MoBaO₃ [Fm-3m, no. 225]
functional: r2SCAN+U
cell volume per atom: 13.7 Å^3/atom

TiFe₂NiO₆ [R3, no. 146]
functional: PBE
cell volume per atom: 10.2 Å^3/atom

CsSi₂O₃N [Imma, no. 74]
functional: r2SCAN+rVV10
cell volume per atom: 15.8 Å^3/atom

Hf2TaVO6 [P-1]
functional: PBE
cell volume per atom: 13.9 Å^3/atom

Nb₂SeI₆ [Cc, no. 9]
functional: r2SCAN+rVV10
cell volume per atom: 36.5 Å^3/atom

ScGaB₂O₆ [R-3, no. 148]
functional: r2SCAN
cell volume per atom: 9.3 Å^3/atom

Sn₂Mn₄Th [P4₂/mnm, no. 136]
functional: r2SCAN
cell volume per atom: 20.5 Å^3/atom

CoCuKF₇ [Pc, no. 7]
functional: r2SCAN+U
cell volume per atom: 13.0 Å^3/atom

MoTiB [Cmcm, no. 63]
functional: r2SCAN
cell volume per atom: 12.2 Å^3/atom

Cs₂WCl₆ (cesium hexachlorotungstate(IV)) [I4/mmm, no. 139]
functional: r2SCAN+rVV10
cell volume per atom: 29.4 Å^3/atom
expt.: Cs2WCl6 (Fm-3m): volume 29.87 Å³/atom (293 K, diffraction)

LiAuF₄ (lithium tetrafluoroaurate) [C2/c, no. 15]
functional: r2SCAN
cell volume per atom: 12.4 Å^3/atom
expt.: volume 12.22 Å³/atom (diffraction)

CaO2 [P212121]
functional: r2SCAN
cell volume per atom: 12.3 Å^3/atom

VO (vanadium(II) oxide) [R-3m, no. 166]
functional: PBE+U
cell volume per atom: 10.4 Å^3/atom
expt.: VO (Fm-3m): volume 8.74 Å³/atom (diffraction)

Hg₂CsCl₃ [P4/mmm, no. 123]
functional: r2SCAN+rVV10
cell volume per atom: 34.1 Å^3/atom

Sn₃As₂ [R-3m, no. 166]
functional: r2SCAN
cell volume per atom: 25.7 Å^3/atom

BaCu2O3 [I41/amd]
functional: r2SCAN+rVV10
cell volume per atom: 14.8 Å^3/atom

TaLi₂RbO₄ [Ama2, no. 40]
functional: r2SCAN
cell volume per atom: 14.8 Å^3/atom

Pb₂BaF₆ [I4/mmm, no. 139]
functional: r2SCAN
cell volume per atom: 18.1 Å^3/atom

BeMn₆B₂H [Fmmm, no. 69]
functional: r2SCAN
cell volume per atom: 8.8 Å^3/atom

HoOF [R-3m]
functional: r2SCAN
cell volume per atom: 12.8 Å^3/atom

Al₂Cu₁₀Li₅Si₃ [I4/mmm, no. 139]
functional: r2SCAN
cell volume per atom: 11.9 Å^3/atom

Be₄Ni₃Mn [I4/mmm, no. 139]
functional: PBEsol
cell volume per atom: 8.8 Å^3/atom

AlAgTlF₅ [Amm2, no. 38]
functional: r2SCAN
cell volume per atom: 15.7 Å^3/atom

MoRh₂O₆ [P2, no. 3]
functional: r2SCAN
cell volume per atom: 10.5 Å^3/atom
expt.: MoRh2O6 (P42/mnm): volume 10.68 Å³/atom (diffraction)

Tm₂CaO₄ [Fd-3m, no. 227]
functional: PBE
cell volume per atom: 15.4 Å^3/atom

WCs₂F₆ [C2/m, no. 12]
functional: PBE
cell volume per atom: 20.6 Å^3/atom

MnKHP₃O₁₀ [P-1, no. 2]
functional: r2SCAN+U
cell volume per atom: 13.2 Å^3/atom

K2Hg5 [P4/mbm]
functional: r2SCAN
cell volume per atom: 35.0 Å^3/atom

AuScLiSi₂ [I-4m2, no. 119]
functional: r2SCAN
cell volume per atom: 16.1 Å^3/atom

Mo₂FeO₄ [I4₁/amd, no. 141]
functional: r2SCAN+U
cell volume per atom: 12.2 Å^3/atom

Hg3NbF6 [P-31m]
functional: r2SCAN+rVV10
cell volume per atom: 16.4 Å^3/atom

Heusler SnNbRu₂
functional: PBEsol
cell volume per atom: 15.8 Å^3/atom